{"compound": "MgZnRh2N2", "space_group": "P4/mmm", "method": "HSE", "remark": "without LO-TO splitting", "top zone-centre optical mode [1/cm]": 750}
{"compound": "CdZn3STe3", "space_group": "R3m", "method": "LDA", "remark": "without LO-TO splitting", "top zone-centre optical mode [1/cm]": 267}
{"compound": "Zn2P", "space_group": "Fm-3m", "method": "PET-OMat-S (machine-learned potential)", "remark": "without LO-TO splitting", "top zone-centre optical mode [1/cm]": 210}
{"compound": "CaAuZn2Ge", "space_group": "I4mm", "method": "GGA-PBEsol", "remark": "without LO-TO splitting", "top zone-centre optical mode [1/cm]": 218}
{"compound": "PbPtS2Se2", "space_group": "Imm2", "method": "PET-OMat-S (machine-learned potential)", "remark": "without LO-TO splitting", "top zone-centre optical mode [1/cm]": 306}
{"compound": "GaAl2N3", "space_group": "P63mc", "method": "r²SCAN", "remark": "without LO-TO splitting", "top zone-centre optical mode [1/cm]": 865}
{"compound": "Ni2PtAg3Bi6", "space_group": "R-3", "method": "PET-OMAD-S (machine-learned potential)", "remark": "without LO-TO splitting", "top zone-centre optical mode [1/cm]": 170}
{"compound": "Sn3S2Se4", "space_group": "P-3m1", "method": "rVV10", "remark": "without LO-TO splitting", "top zone-centre optical mode [1/cm]": 294}
{"compound": "K3Na6As2P", "space_group": "Immm", "system": "+1.5% (010) biaxial strain", "method": "r²SCAN", "remark": "without LO-TO splitting", "top zone-centre optical mode [1/cm]": 205}
{"compound": "Ti2Se3", "space_group": "R-3c", "system": "+0.5% (0001) biaxial strain", "method": "GFN1-xTB (tight binding)", "remark": "without LO-TO splitting", "top zone-centre optical mode [1/cm]": 259}
{"compound": "Cd2Zn4SeS5", "space_group": "P1", "system": "under uniaxial strain of +3% in the [001] direction, other dimensions fixed", "method": "GGA-PBEsol", "remark": "without LO-TO splitting", "top zone-centre optical mode [1/cm]": 310}
{"compound": "CdHg3ZnSe5", "space_group": "Imm2", "system": "under 4 GPa pressure", "method": "GGA-PBEsol", "remark": "without LO-TO splitting", "top zone-centre optical mode [1/cm]": 226}
{"compound": "Ti3SnC", "space_group": "Pm-3m", "method": "r²SCAN", "remark": "without LO-TO splitting", "top zone-centre optical mode [1/cm]": 615}
{"compound": "B20 NiSi", "system": "+2.4% uniaxial deformation along [111]", "expt.": "NiSi (Pnma): highest zone-centre phonon 398 cm⁻¹ (film, Raman scattering at room temperature)", "method": "GGA-PBEsol", "remark": "without LO-TO splitting", "top zone-centre optical mode [1/cm]": 382}
{"compound": "YSH", "space_group": "P63/mmc", "system": "+2% biaxial strain in the (11-20) plane, other dimensions held", "method": "GGA-PBEsol", "remark": "without LO-TO splitting", "top zone-centre optical mode [1/cm]": 1196}
{"compound": "Hf2SiN", "space_group": "Immm", "method": "HSE", "remark": "without LO-TO splitting", "top zone-centre optical mode [1/cm]": 669}